Crystal & Space group & System & experiment & Functional & Remark & Heat of formation [eV/atom] \\
\hline
PbSiCSn & R3m & - & - & DFT (PBE) & doubtful: it includes the strain energy of another functional's geometry & 0.41 \\
ordered GaP0.5As0.25Sb0.25 & Cm, No. 8 & - & - & MACE-MPA-0 (machine-learned potential) & - & -0.30 \\
InAuNiSn & P3m1, No. 156 & - & - & DFT-LDA & doubtful: it includes the strain energy of another functional's geometry & -0.27 \\
CaIrO3-type sodium magnesium fluoride & - & - & NaMgF3 (Pnma): formation enthalpy -1716 kJ/mol (298 K) & DFT (PBEsol) & - & -3.23 \\
quartz-type beryllium fluoride & P3_121, No. 152 & - & formation enthalpy -1026.8 kJ/mol (quartz type, 298 K) & DFT (PBEsol) & - & -3.26 \\
BeHgZn2Te4 & I-42m, No. 121 & - & - & DFT (PBEsol) & - & -0.29 \\
ordered CdS0.5Se0.25Te0.25 & C2/m, No. 12 & - & - & MACE-MPA-0 (machine-learned potential) & - & -0.43 \\
Mn3Fe3Sn2 & P4mm, No. 99 & - & - & DFT (PBE) & doubtful: it includes the strain energy of another functional's geometry & 0.12 \\
MnNi3Al2 & P4/mmm, No. 123 & - & - & r2SCAN meta-GGA & doubtful: it includes the strain energy of another functional's geometry & -0.55 \\
PbSi5C6 & Cm, No. 8 & - & - & DFT (PBEsol) & - & 0.14 \\
TbLa2Mn3Ge7 & Amm2, No. 38 & - & - & DFT (PBE) & - & -0.44 \\
ordered Hf0.75Zr0.25S2 & Pmm2, No. 25 & - & - & DFT (PBE) & doubtful: it includes the strain energy of another functional's geometry & -1.37 \\
Mn2SiO4 & Fd-3m & - & Mn2SiO4 (tephroite, Pnma): formation enthalpy -413.5 kcal/mol (298 K) & DFT (PBEsol) & not the ground state; doubtful & -1.79 \\
AgCo7O8 & R-3m, No. 166 & - & - & DFT (PBE) & - & -0.54 \\
ordered RuGe0.5Si0.5 & P4/mmm, No. 123 & - & - & DFT (PBE) & doubtful: it includes the strain energy of another functional's geometry & -0.40 \\
ordered W0.25Mo0.75Se0.75Te1.25 & Pm, No. 6 & - & - & DFT (PBE) & doubtful: it includes the strain energy of another functional's geometry & -0.31 \\
ZrPbS4 & P3m1 & - & - & rev-vdW-DF2 & - & -0.89 \\
Eu2SmAl11 & Immm, No. 71 & - & - & PBE+U & - & -0.29 \\
galena (lead(II) sulfide) & - & NaCl-type starting structure & formation enthalpy -100.4 kJ/mol (298 K) & PET-MAD-S 1.6 (machine-learned potential) & - & -0.71 \\
ScAl5N6 & C2/m, No. 12 & - & - & PET-OMat-S+D3(BJ) (machine-learned potential) & - & -1.50 \\
ordered In0.4Al0.6As0.2Sb0.8 & Imm2, No. 44 & - & - & MACE-MPA-0 (machine-learned potential) & - & -0.17 \\
magnesium indium sulfide & Fd-3m, No. 227 & - & - & BLYP & doubtful: it includes the strain energy of another functional's geometry & -0.80 \\
SnSi2CGe2 & P3m1, No. 156 & - & - & rev-vdW-DF2 & - & 0.30 \\
HoNi3Ge7 & R-3c & - & - & DFT (PBE) & - & -0.27 \\